{"compound": "cubic SrF₂", "method": "PBE+D3(BJ)", "atomic volume [Å^3/atom]": 16.4, "experiment": "volume = 15.54 Å³/atom (diffraction)"}
{"compound": "Be₂Zn₃S₃Se₂", "space_group": "R3m, rhombohedral", "method": "AM05", "calculated band-gap energy [eV]": 2.29}
{"compound": "TeSe₅", "space_group": "P2, monoclinic", "method": "PBE+D3(BJ)", "crystallographic density Dx [g cm⁻³]": 5.667, "average nearest-neighbor distance [Å]": 2.490}
{"compound": "Sc2SnHfO6", "space_group": "R-3", "system": "at 3 GPa", "method": "PET-OMAD-S+D3(BJ) (machine-learned potential)", "atomic volume [Å^3/atom]": 13.3}
{"compound": "Ba₃Sn₂O₇", "space_group": "I4/mmm, tetragonal", "method": "DFT (PBE)", "remark": "doubtful: it includes the strain energy of another functional's geometry", "formation enthalpy [eV per atom]": -2.17}
{"compound": "VTiTe₄", "space_group": "P2/m, monoclinic", "method": "vdW-DF-cx", "magnetic moment [μ_B/atom]": 0.22}
{"compound": "Sr₂MnSn₂O₇", "space_group": "P4̄2₁m, tetragonal", "method": "PBE+U", "unit-cell parameter a [Å]": 8.630, "cell length c [Å]": 5.701}
{"compound": "BaSrHf2O6", "space_group": "P4/mmm", "system": "+1% uniaxial strain along [110]", "method": "DFT (PBEsol)", "atomic volume [Å^3/atom]": 14.1}
{"compound": "RhCu", "space_group": "P6̄m2, hexagonal", "method": "DFT (PBEsol)", "remark": "doubtful: differences from other cells or methods may come from unequal k-meshes, smearings or other settings", "D(E) averaged from about 0.2 eV below to about 0.2 eV above EF [states/eV per atom]": 1.554, "average Fermi velocity [10⁵ m/s]": 2.514, "largest on-site spin moment [Bohr magnetons]": 0.000}
{"compound": "NaLaTi2O6", "space_group": "P4/mmm", "method": "DFT (PBEsol)", "remark": "doubtful", "hole conductivity effective mass (directional harmonic mean) [m0]": 1.216}
{"compound": "CsCl-type LiAu", "space_group": "Pm3̄m, cubic", "method": "PBE+D3", "atomic volume [Å^3/atom]": 14.0}
{"compound": "Cr2OSI2", "space_group": "Pmm2", "method": "rev-vdW-DF2", "largest on-site spin moment [Bohr magnetons]": 2.960}
{"compound": "ZrSiC₂", "space_group": "P3m1, trigonal", "system": "biaxially strained by +0.8% in the (0001) plane", "method": "r²SCAN+D3(BJ)-ATM", "conduction-band effective mass [m0]": 0.76}
{"compound": "HfZrO₄", "space_group": "P4̄m2, tetragonal", "system": "+1.5% biaxial strain in (001), no Poisson relaxation", "method": "PBE0@PBE", "calculated minimum direct energy gap [eV]": 6.877}
{"compound": "PbBi₂Te₄", "system": "two-dimensional crystal", "method": "DFT-LDA", "remark": "without LO-TO splitting", "top zone-centre optical mode [cm-1]": 147}
{"compound": "Ba2YTaO6", "space_group": "P4/mmm", "system": "+2% uniaxial strain along [110]", "method": "HSE06@PBE", "calculated minimum direct energy gap [eV]": 4.289, "experiment": "unstrained Ba2YTaO6 (Fm-3m): band gap = 4.6 eV (powder, diffuse reflectance)"}
{"compound": "Ir", "space_group": "Fd3̄m, cubic", "method": "CHGNet 0.3.0 (machine-learned potential)", "atomic volume [Å^3/atom]": 15.7, "experiment": "Ir (Fm-3m): volume = 14.15 Å³/atom (diffraction)"}
{"compound": "argutite (GeO₂)", "method": "DFT-LDA", "calculated band-gap energy [eV]": 1.51, "experiment": "band gap = 4.68 eV (rutile, 10 K, optical absorption)"}
{"compound": "Sr2HfPbO6", "space_group": "Fm-3m", "method": "r²SCAN+rVV10", "calculated band-gap energy [eV]": 3.34}
{"compound": "1T-TiSe₂", "method": "PBE+D3(BJ)", "bulk modulus B [GPa]": 44}
{"compound": "MoNbS4", "space_group": "Cmmm", "method": "DFT (PBEsol)", "formation enthalpy [eV per atom]": -0.75}
{"compound": "Ag₂CuAl₉", "space_group": "P4/mmm, tetragonal", "method": "DFT (PBE)", "calculated band-gap energy [eV]": 0.00}
{"compound": "InAlO₃", "space_group": "R3, rhombohedral", "system": "keeping the ScAlO₃ lattice", "method": "HSEsol", "calculated minimum direct energy gap [eV]": 4.438}
{"compound": "bcc Ti", "method": "GFN1-xTB (tight binding)", "atomic volume [Å^3/atom]": 17.7, "experiment": "volume = 17.68 Å³/atom (298 K, diffraction)"}